We ran HSE06 on BePb2S3 (Immm) and found that its calculated E_gap is 0.0 eV.

When Sr₃SbBr₃ (Pm3̄m) (on the lattice of Sr3AsBr3) is calculated with DD-r2SCANH, the calculated E_gap is 2.6 eV.

We ran r2SCAN on Al₄CuIr₂Mo (P4mm) and found that its calculated E_gap is 0.0 eV.

When NbY₆O₁₂ (R3̄) is calculated with MS-PBEl, the calculated E_gap is 0.0 eV.

When SrAgO2 (C2/m) is calculated with TM, the calculated E_gap is 0.6 eV.

When InHgSbS (Cm) is calculated with M08-SO, the calculated E_gap is 1.2 eV.

When Ge₃Pb₆C (R3m) is calculated with BEEF-vdW, the calculated E_gap is 0.0 eV.

When wurtzite BeO (-2% biaxial strain in the (10-10) plane) is calculated with DD-RSH-CAM, the calculated E_gap is 12.3 eV. When unstrained BeO (wurtzite, P63mc) is measured, the band gap is 10.6 eV.